1. Zr2PdAl, (110) film, about 11 Å thick, with In for the outermost Al: r2SCAN meta-GGA electronic DOS in a window of about ±0.2 eV centered on the Fermi energy 0.660 states/eV per atom
2. Zr2S in P63/mmc, Sn substituting for Zr, 1 in 16: GGA-PBEsol electronic DOS in a window of about ±0.4 eV centered on the Fermi energy 0.578 states/eV per atom
3. Hf2CrB6 in P-31m, no. 162, Ti incorporated on the Hf sublattice, 1 in 6: GGA-PBEsol energy of substitution -0.19 eV
4. Sr2Au2Sb in Immm, no. 71: GGA-PBEsol cell volume per atom 26.6 Å³/atom
5. EuAgSeF, (101)-oriented film, about 11 Å thick, with Te for the outermost Se: HSE12s maximum atom-resolved spin moment 6.896 Bohr magnetons
6. La3Y2Sn3 in P63/mcm, no. 193, neutral antisite La on the Y sublattice, 32-atom cell: GGA-PBEsol electronic DOS in a window of about ±0.4 eV centered on the Fermi energy 1.028 states/eV per atom
7. Sr2ZrTiO6 in I4/m, no. 87, (100) surface plane, 11.2 Å film: r2SCAN meta-GGA surface energy γ 1.21 J m⁻²
8. Ni6AlTe2 in Cm, no. 8, neutral Te self-interstitial, 36-atom cell: GAM electronic DOS in a window of about ±0.4 eV centered on the Fermi energy 0.680 states/eV per atom
9. CdZn2STeSe in Cm, no. 8: Stillinger-Weber (force field) polycrystalline transverse sound velocity 2.542 km/s, Debye temperature (elastic) 287.3 K
10. Pd5Sn in Cmmm, no. 65, neutral antisite Sn on the Pd sublattice (site 1 of 3), 36-atom cell: MS-PBEl electronic DOS in a window of about ±0.4 eV centered on the Fermi energy 0.638 states/eV per atom
11. CrRh2Se4 in P-1, Ir substituting for Rh, 1 in 8: r2SCAN+rVV10 electronic DOS in a window of about ±0.4 eV centered on the Fermi energy 0.343 states/eV per atom, total magnetization of the cell 0.045 Bohr magnetons, maximum atom-resolved spin moment 3.373 Bohr magnetons
12. Sn3Ge2 in F222, Al substituting for Sn (site 2 of 3), 1 in 18: r2SCAN meta-GGA energy of substitution 0.06 eV
13. VPt3 in Pm-3m, Nb substituting for Pt, 1 in 24: r2SCAN meta-GGA electronic DOS in a window of about ±0.4 eV centered on the Fermi energy 0.885 states/eV per atom, spin polarization around the Fermi energy 53.79 %, maximum atom-resolved spin moment 1.857 Bohr magnetons
14. HgZnS2 in Pna21, no. 33, As incorporated on the S sublattice (site 1 of 2), 1 in 16: HSE06 hybrid DFT calculated largest E_g near the Fermi energy 1.376 eV, calculated gap between the highest occupied and lowest unoccupied levels 0.000 eV
15. Sr3RhN3 in P63/m, no. 176, (0001) surface plane, 5.3 Å film: r2SCAN+SOC calculated E_g 0.00 eV
16. Mg4IrNiIn2 in P-6m2, no. 187: DFT-LDA electronic DOS in a window of about ±0.4 eV centered on the Fermi energy 0.492 states/eV per atom
17. Ba2Sr3Pd in Immm, no. 71, (100) surface plane, 6.6 Å film: PET-OMAD-S (machine-learned potential) surface energy γ 0.39 J m⁻²
18. V3PO7, (11-20)-oriented film, about 8 Å thick (on the ordered crystal's own axes), with Mn for the outermost V: GGA-PBEsol maximum atom-resolved spin moment 4.039 Bohr magnetons
19. TiAgCuAl9 in P4mm: r2SCAN meta-GGA electronic DOS in a window of about ±0.4 eV centered on the Fermi energy 0.388 states/eV per atom
20. Ca4MnCoTa2O12 in P-1, no. 2: DFT-LDA net magnetic moment μ 0.31 μB per atom
21. Pt3Pd2Zn4 in P-3m1, no. 164, (10-10) surface plane, 11.1 Å film: HSE06 hybrid DFT work function 4.75 eV
22. 1T-palladium diselenide in P-3m1, no. 164: DFT-LDA calculated E_g 0.00 eV; vs experimental value: PdSe2 (layered pentagonal, Pbca): band gap = 0.5 eV (optical transmission and reflection)
23. K2MgH3F in Immm, no. 71: HSE06 hybrid DFT calculated min. direct gap 5.007 eV, hole effective mass m_h* harmonically averaged over directions 1.593 m₀
24. SrTe3 in P-421m, no. 113: r2SCAN meta-GGA bulk modulus 30 GPa